Computed values

| Crystal | Space group | Case | Functional | Remark | Volume [Å³/atom] | expt. |
|---|---|---|---|---|---|---|
| Ga<sub>4</sub>Ti | Im-3m | - | r²SCAN | - | 21.1 | - |
| La<sub>2</sub>SSb<sub>2</sub>Sc<sub>4</sub> | Cm | - | r²SCAN | - | 26.4 | - |
| SbSc<sub>3</sub>Se<sub>2</sub>Te<sub>4</sub> | Pm | - | rev-vdW-DF2 | - | 28.2 | - |
| InLa<sub>2</sub>Ni<sub>4</sub>Si<sub>3</sub> | P-4m2 | ε_[100] = -1.5%, uniaxial | BEEF-vdW | - | 17.4 | - |
| RuCo3Ag | R3m | at 8 GPa | PET-OMat-S (machine-learned potential) | - | 12.5 | - |
| Au<sub>8</sub>Mo | I4/mmm | - | MACE-MPA-0 (machine-learned potential) | doubtful: it relaxed to a cell whose proportions differ from the given one's by over 8% | 17.8 | - |
| Ag<sub>3</sub>In<sub>2</sub>Sn<sub>3</sub> | R-3m | - | HSE06 | doubtful: it relaxed to a cell whose proportions differ from the given one's by over 8% | 23.1 | - |
| ordered Mg<sub>0.25</sub>Hg<sub>0.5</sub>Zn<sub>0.25</sub>S | R3m | - | r²SCAN | - | 23.5 | - |
| Au<sub>2</sub>GaSb<sub>2</sub> | Cmc2<sub>1</sub> | - | HSE06 | - | 24.0 | - |
| Al<sub>5</sub>As<sub>3</sub>InP<sub>3</sub> | P3m1 | at 3 gigapascals | GFN1-xTB (tight binding) | - | 21.4 | - |
| S<sub>3</sub>Se<sub>2</sub>TeZn<sub>6</sub> | R3m | - | Stillinger-Weber (force field) | - | 22.5 | - |
| CoMn<sub>5</sub>Ni | R3m | (0001) biaxial strain, ε = +1% | PET-OMAD-S (machine-learned potential) | - | 10.4 | - |
| Cs<sub>3</sub>HO<sub>4</sub>S | P-43m | ε_[111] = +2%, uniaxial | r²SCAN | - | 23.9 | - |
| AsC<sub>2</sub>PbV<sub>4</sub> | P-6m2 | - | r²SCAN-L | - | 13.1 | - |
| Ga<sub>4</sub>Pd<sub>3</sub>PtSr<sub>2</sub> | P-4m2 | - | GGA-PBEsol | - | 19.6 | - |
| BMo | I4<sub>1</sub>/amd | ε_[001] = -3%, uniaxial | MACE-MPA-0 (machine-learned potential) | - | 10.3 | unstrained BMo (I41/amd): volume 10.23 Å³/atom (diffraction) |
| HfZr2Zn3 | P4/mmm | - | PET-OMAD-S (machine-learned potential) | - | 17.7 | - |
| Ir<sub>2</sub>RhS<sub>8</sub> | P-1 | - | r²SCAN | - | 16.7 | - |
| WMoRuCo | Pmm2 | - | r²SCAN | - | 13.8 | - |
| CuNi<sub>2</sub> | Immm | - | MACE-MPA-0 (machine-learned potential) | - | 11.2 | - |
| ordered Ge<sub>0.9</sub>Sn<sub>0.1</sub> | I-4 | - | PET-OMAD-S (machine-learned potential) | - | 23.9 | - |
| BaCu2Se4 | I41/a | - | MACE-MPA-0 (machine-learned potential) | - | 27.2 | - |
| Ga<sub>3</sub>La<sub>5</sub> | P6<sub>3</sub>/mcm | - | PET-OMAD-S (machine-learned potential) | - | 29.1 | Ga3La5 (P4/ncc): volume 30.02 Å³/atom (diffraction) |
| AlGa<sub>2</sub>N<sub>3</sub> | Cmc2<sub>1</sub> | ε_[001] = -1.5%, uniaxial | GGA-PBEsol | - | 11.0 | - |
| PbCuSbTe3 | P21/m | - | GGA-PBEsol | - | 29.0 | - |
| ordered Mg<sub>0.5</sub>Cd<sub>0.5</sub>Te | R3m | - | r²SCAN | - | 34.5 | - |
| K<sub>2</sub>PRb | P4/mmm | P4/mmm configuration, 33% heteroatomic pairs | GGA-PBEsol | - | 46.8 | - |
| SeSnTeZn | I-4m2 | - | MACE-MPA-0 (machine-learned potential) | - | 26.2 | - |
| Al<sub>3</sub>GaN<sub>3</sub>P | Cm | - | GGA-PBEsol | - | 12.7 | - |
| MgIrRuCoC | Pmmm | - | HSE06 | - | 12.1 | - |
| GeNi<sub>3</sub>Pt<sub>3</sub>Si<sub>5</sub> | P4mm | - | r²SCAN | - | 13.3 | - |
| GePdPt<sub>3</sub>Si<sub>3</sub> | R3m | - | r²SCAN | - | 15.1 | - |